DFT results

formula  space group  case  functional  remark  calculated smallest direct gap [eV]  expt.
CaB2I8  P-3m1  -  HSE06@PBE  -  2.420  -
alpha-quartz germanium dioxide  P3₁21  -  HSE06  -  5.397  band gap 6.6 eV (hexagonal, quartz type)
ordered Hf₀.₅Zr₀.₅Sn₀.₅Si₀.₅O₄  Pmmm  -  mBJ  -  3.085  -
TiAlBaLaO₆  F-43m  -  B3LYP  -  4.679  -
roquesite (copper indium sulfide)  -  -  HSE06  -  0.706  band gap 1.55 eV (bulk)
B₆N₅P  Cm  -  HSE06  -  3.068  -
ZrMoO5  I4mm  at 8 GPa  HSE06@PBE  -  2.823  -
ordered In₀.₅Ga₀.₅P₀.₅As₀.₅  R3m  -  LDA  doubtful: the gap is so narrow that the bands may be crossed or inverted  0.138  -
CuAu-ordered In₀.₅Al₀.₅As  -  -  HSE06  -  1.386  -
ordered W₀.₅Mo₀.₅O₃  P4mm  +1.2% (001) biaxial strain  PBE0@PBE  -  2.390  -
Al₂GaSb₂As  Imm2  -  PBE  -  0.421  -
MgTe (magnesium telluride)  Fm-3m  -  HSE06  -  3.051  MgTe (F-43m): band gap 3.5 eV (quoted in the Experimental column of Table 1)
Na₂PbO₂ (sodium plumbite)  C2/c  in the Ag₂PbO₂ lattice  revPBE  -  1.772  -
ordered MgPbTe₀.₅Se₁.₅  R3m  -  PBEsol  -  1.081  -
ordered Ba₀.₅Sr₀.₅Bi₂O₆  P2/m  in the BaSrSb₄O₁₂ lattice  PBE0@PBE  -  4.318  -
CaSnTi2O6  P4mm  -  HSE06  -  3.670  -
ordered Cd₀.₅Zn₀.₅Te  R3m  +2% (0001) biaxial strain  LDA  -  0.762  -
In3AlGa2P3As3  P31m  -0.5% biaxial strain in the (0001) plane  r²SCAN+D3(BJ)  -  0.349  -
ordered LiGa₀.₅Al₀.₅O₂  C2/m  -  HSE06@PBE  -  6.820  -
TeI (tellurium monoiodide)  -  2D form, biaxial strain ε∥ = -1.5%  HSE06@PBE  -  1.503  -
ordered Zr₀.₅Ti₀.₅O₂  P2₁/m  -  PBE  -  3.358  Zr0.5Ti0.5O2 (alloy, Pbcn): band gap 3.65 eV (diffuse reflectance at room temperature)
ordered BaZr₀.₅Ti₀.₅O₃  P4/mmm  -2% (110) biaxial strain  PBE  -  1.932  -
AlCl₃ (aluminum chloride)  -  2D form  r²SCANh  -  6.996  -
InB₃O₆  C2  in the BiB₃O₆ lattice  HSE06  -  3.708  -